DFT results

SevenNet-l3i5 (machine-learned potential) run on Au2Ag3In in P-6m2, no. 187 finished: volume = 19 Å^3/atom
r²SCAN run on Zr4C3N in P4/mmm, no. 123 finished: volume = 13 Å^3/atom
r²SCAN run on HfZr3Zn2N2 in Cm, no. 8 finished: volume = 16 Å^3/atom
PBEsol run on MgCaTe2 in P4/mmm, no. 123 finished: volume = 29 Å^3/atom
r²SCAN run on Nb2W3Mo4 in P-3m1, no. 164, biaxially strained by +0.5% in the (0001) plane finished: volume = 16 Å^3/atom
rMS-RPBEl run on Sc2InAlN4 in R-3m, no. 166, biaxially strained by -0.75% in the (0001) plane finished: volume = 11 Å^3/atom
PET-OMAD-S (machine-learned potential) run on cubic gallium monoarsenide finished: volume = 23 Å^3/atom [measured: volume = 22.59 Å³/atom (diffraction)]
LDA run on Zn2NH in R-3m, no. 166 finished: volume = 10 Å^3/atom
PBEsol run on Ga2AlAs3 in C222_1, no. 20 finished: volume = 23 Å^3/atom
HSE06 run on Pd5PtGe3 in Amm2, no. 38 finished: volume = 15 Å^3/atom
vdW-DF2 run on SrCa3S4 in P4/mmm, no. 123, -1.5% strain applied along the [110] axis finished: volume = 26 Å^3/atom
r²SCAN run on ZrVSn in I4/mmm finished: volume = 20 Å^3/atom
PET-OMat-S (machine-learned potential) run on YAg2Zn2 in I4/mmm, no. 139, biaxially strained by +2.4% in the (110) plane finished: volume = 20 Å^3/atom
PBEsol run on BaSrGa2Si2 in Pmm2 finished: volume = 25 Å^3/atom
PET-OMAD-S (machine-learned potential) run on NaAlAsH in P63mc, -1% uniaxial strain along [11-20] finished: volume = 18 Å^3/atom
LDA run on YCuP2 in I-4m2 finished: volume = 17 Å^3/atom [measured: YCuP2 (Cmme): volume = 17.13 Å³/atom (diffraction)]